HgPb3STe3 (Pmm2) by DFT-PBEsol => atomic volume 31.2 Å3/atom
tetragonal BaTiO3 (P4mm), -2% biaxial strain in the (001) plane by DFT-PBE => atomic volume 13.5 Å3/atom [experiment: unstrained BaTiO3 (P4mm): volume = 12.86 Å³/atom (diffraction)]
LiNiIn4 (I4/mcm) by DFT-PBE => atomic volume 20.7 Å3/atom
Na4CoPd (Fmmm) by DFT-PBE => ΔH_f 0.26 eV per atom
KNbO3 (Pm-3m) by SevenNet-0+D3(BJ) (machine-learned potential) (remark: without LO-TO splitting) => highest Γ-point phonon frequency 470 cm-1 [experiment: highest zone-centre phonon = 815 cm⁻¹ (cubic, 1180 K, LO3 mode, IR reflectance)]
Ag2TaNbO6 (P4/m) by DFT-PBE => ΔH_f -1.90 eV per atom
SrCaSn2O6 (P4/mmm) by DFT-PBEsol => ΔH_f -2.25 eV per atom
ordered In0.5Ga0.5N (R3m) by PET-MAD-S 1.6 (machine-learned potential) => atomic volume 13.5 Å3/atom
Mo2SSe2Te (P3m1), P3m1 order with 4% unlike pairs by rev-vdW-DF2 => atomic volume 21.0 Å3/atom
AlB3N2P2 (P3m1) by DFT (LDA) => calculated E_g^dir 0.618 eV
MgSc2O4 (I4/mmm) by DFT-PBEsol => atomic volume 10.7 Å3/atom
VWSe2Te2 (P3m1) by PET-OMat-S (machine-learned potential) (remark: doubtful: it includes the strain energy of another functional's geometry) => ΔH_f -0.37 eV per atom
Li4CaMgSi2 (R3m), +2% biaxial strain in the (0001) plane by DFT-PBEsol => a-axis length 4.578 Å, c lattice constant 23.44 Å, crystallographic density D_x 1.736 g/cm3, average nearest-neighbor distance 2.747 Å, distance from calcium to the closest atom in its first coordination shell 2.868 Å, distance from Ca to its farthest first-shell neighbor 3.299 Å
ordered ZnS0.5Se0.5 (Cm) by DFT-PBEsol => electron effective mass m* 0.13 m_0
YIn2N3 (C2/c), -4.5% biaxial strain in the (001) plane by PBE0@PBE => calculated E_g^dir 2.885 eV
Sr2FeP2O8 (C2/m) by DFT (r2SCAN) => net magnetic moment μ 0.00 μB/atom
ordered W0.75Mo0.25O3 (Pmm2), +3% uniaxial strain along [010] by SevenNet-0 (machine-learned potential) => E_strained − E_unstrained 7.423 meV per atom, σ_uniaxial (tensile > 0) 5.588 GPa
RbNbCl6, sheet by DFT-PBEsol => electron affinity 5.44 eV
Sc3InAlN5 (R3m), +1.2% biaxial strain in the (0001) plane by DFT (LDA) => a-axis length 3.158 Å, c lattice constant 37.49 Å, crystallographic density D_x 5.335 g/cm3, average nearest-neighbor distance 2.192 Å, distance from nitrogen to the closest atom in its first coordination shell 2.134 Å, distance from N to its farthest first-shell neighbor 2.277 Å
Bi2Sb2SeTe5, sheet by optB86b-vdW (remark: doubtful) => electron affinity 4.41 eV
NiAs-type MnTe, +2.4% biaxial strain in the (0001) plane by SevenNet-0 (machine-learned potential) (remark: doubtful: it relaxed to a cell whose proportions differ from the given one's by over 8%) => atomic volume 23.6 Å3/atom [experiment: unstrained MnTe (P63/mmc): volume = 26.62 Å³/atom (diffraction)]
rosiaite-type SrSb2O6, -3.6% biaxial strain in the (0001) plane by DFT-PBE => E_strained − E_unstrained 34.84 meV per atom, mean biaxial stress (tension positive) -10.39 GPa
Ba2ZrTiS6 (P-3m1), -3.6% biaxial strain in the (11-20) plane, other dimensions held by DFT-PBEsol => E_strained − E_unstrained 23.52 meV per atom, mean biaxial stress (tension positive) -4.645 GPa
ordered W0.25Mo0.75 (R-3m), -2.4% uniaxial strain along [1-100] by DFT-PBE => a-axis length 8.812 Å, c lattice constant 2.772 Å, crystallographic density D_x 12.42 g/cm3, average nearest-neighbor distance 2.686 Å, distance from tungsten to the closest atom in its first coordination shell 2.686 Å, distance from W to its farthest first-shell neighbor 2.772 Å
PdFe (P4/mmm) by DFT-PBEsol => density of states N(E) averaged over approximately E_F ± 0.2 eV 0.905 states/eV per atom, spin polarization around the Fermi energy -24.36 %, largest on-site spin moment 2.794 Bohr magnetons [experiment: PdFe (disordered fcc, Fm-3m): ordered moment = 2.85 μB (for Fe, atomically disordered, neutron diffraction)]
Janus SnSSe by PET-OMAD-S+D3(BJ) (machine-learned potential) => ΔH_f -0.47 eV per atom
InGa2BN4 (P3m1) by GW (G₀W₀@PBE) => calculated E_g^dir 1.716 eV
CsReN2F2 (C2/c), -1% uniaxial strain along [100] by DFT-PBEsol => a-axis length 9.125 Å, b-axis lattice constant 7.988 Å, c lattice constant 6.522 Å, crystallographic density D_x 5.724 g/cm3, average nearest-neighbor distance 2.005 Å, distance from nitrogen to the closest atom in its first coordination shell 1.743 Å
CoCuSi2 (Pmn21), -2.25% biaxial strain in the (100) plane by DFT-PBE (remark: doubtful) => mean biaxial stress (tension positive) -3.276 GPa
PdNiSi2 (Pmn21), -1% uniaxial strain along [001] by DFT-PBEsol => atomic volume 13.2 Å3/atom
ZrPt2Se6 (P-3m1), -2% uniaxial strain along [1-100] by PBE+D3(BJ) => a-axis length 3.692 Å, c lattice constant 16.00 Å, crystallographic density D_x 8.288 g/cm3, average nearest-neighbor distance 2.562 Å, distance from selenium to the closest atom in its first coordination shell 2.499 Å, distance from Se to its farthest first-shell neighbor 2.693 Å
TiSnSSe3, sheet, +2% uniaxial strain along a shortest lattice vector by DFT-PBE => softest optical mode frequency at q = 0 (negative if unstable) 53.73 cm-1